First-principles data

compound; space group; system; method; computed band gap [eV]; measured
B2 CaCd; Pm-3m; -; MS-B86bl; 0.00; -
PtRh₃Ni₂Al₆; No. 107; -; r²SCAN; 0.00; -
Pt2AlIn2; Cm; -; HISS; 0.00; -
PdIn₄; No. 125; -; EV93; 0.00; -
PdIn₂; No. 70; -; HSE06; 0.00; -
Te3P4; C2/m; -; HSE06+D3(BJ); 0.00; -
Al₂BPAs₂(112̄0) surface; No. 156; t_film = 3.7 Å; HSE06; 1.24; -
HfTe₅; No. 8; -; N12-SX; 0.63; HfTe5 (Cmcm): band gap 0.03 eV (single crystal, 185 K, ARPES)
CoAl₃(0001) surface; No. 194; t_film = 3.7 Å; PBEsol+DMFT; 0.00; -
Ba₃In₂Bi₄; -; (010) film, approximately 7 Å thick, indexed in the unit cell of the ordered structure; HSE12s; 0.39; -
KCl3; P-1; (001) surface, 7.6 Å film; HSE06; 4.39; -
CaPdSeO₆(112̄0) surface; No. 149; t_film = 5.0 Å; HISS; 3.19; -
Hf₂MnRh(1 1 0) surface; No. 123; t_film = 4.5 Å; PBEsol+SOC; 0.00; -
BaPt₂GeBi(1 0 0) surface; No. 11; t_film = 4.8 Å; HSE06; 0.00; -
RbSbO2; C2/c; -; HSE12s+SOC; 3.30; -
Au₃ZnSn₃(112̄0) surface; No. 148; t_film = 7.9 Å; r2SCAN+SOC; 0.00; -
RaAg2SnSe4; I222; (010) surface, 11.3 Å film; HISS; 2.35; -
CuHfP₂; No. 129; -; HSE06; 0.00; -
Ga₂Al₃N₅(1 0 0) surface; No. 12; t_film = 9.8 Å; r2SCAN+D3(BJ)-ATM; 2.28; Al0.6Ga0.4N (alloy, wurtzite, P63mc): band gap 4.72 eV (film, 295 K, optical transmission)
ScZnIn; No. 189; -; HSE06; 0.00; -
ZnTe; P63mc; (10-10) surface, 7.4 Å film; PBEsol; 1.44; bulk ZnTe (cubic, F-43m): band gap 2.2 eV (298 K)
MnPdS2; R-3m; (11-20) surface, 6.2 Å film; PBEsol; 0.00; -
ZrCu₂Ga(101̄0) surface; No. 194; t_film = 7.2 Å; LDA; 0.00; -
ScZr₃In₃(0001) surface; No. 176; t_film = 12.2 Å; HSE06; 0.00; -